compound	symmetry	method	remark	E_form [eV/atom]	experimental value
half-Heusler TiCoAs	-	OFR2	-	-0.91	-
orthorhombic Ga2Al3P3Sb2	Imm2	LDA	doubtful: it includes the strain energy of another functional's geometry	-0.30	-
BaZrO3	Cmmm	MACE-MPA-0 (machine-learned potential)	-	-3.28	BaZrO3 (Pm-3m): formation enthalpy = -1780 kJ/mol (298 K, Barin's thermochemical tables)
tetragonal TaGeSi	P4/mmm	LDA	doubtful: it includes the strain energy of another functional's geometry	-0.36	-
Ti6CO2	P-31m	LAK	doubtful: it includes the strain energy of another functional's geometry	-1.48	-
A15 Ti3Ir	Pm-3n	HSE06	-	-0.61	-
Ga2Al3	R-3m	BLYP	-	0.06	-
Sc2Ta3TiFe6	I4mm	r2SCAN	-	-0.06	-
trigonal Hg6S5Te	P3m1	PBEsol	-	-0.17	-
In3Ga2As2Bi3	R3m	optB86b-vdW	doubtful: it includes the strain energy of another functional's geometry	-0.01	-
trigonal Ti2N2Se	P-3m1	HSE06	doubtful: it includes the strain energy of another functional's geometry	-1.45	-
tetragonal Ir4Pt2NiRhAl4	I4mm	LDA	-	-0.56	-
tetragonal Y2NiZnC (yttrium nickel zinc carbide)	P4/mmm	optB86b-vdW	-	-0.39	-
orthorhombic Sr4SbAs	Cmcm	LDA	-	-0.92	-
NbZn2Al	P4/mmm	SevenNet-l3i5 (machine-learned potential)	-	-0.30	-
orthorhombic SbInO3	Pnma	PBEsol	-	-1.40	-
monoclinic Rb2AgInBr4 (rubidium silver indium bromide)	P2/m	r2SCAN+rVV10+SOC	-	-1.37	-
monoclinic BaSr5Ga6 intermetallic	Cm	r2SCAN	-	-0.48	-
rhombohedral Ga2Al2PAs3	R3m	r2SCAN	-	-0.56	-
Al2CO	I-42d	LDA	-	-1.38	-
hexagonal Ti2Te (titanium telluride)	P63/mmc	SCAN	-	-0.33	-
Cs2AlBr5	P4/mmm	PBEsol	-	-1.63	-
TiNiCu2	P4/nmm	HSE06	-	-0.16	-
half-Heusler magnesium silver antimonide	-	PET-OMat-S (machine-learned potential)	-	-0.22	-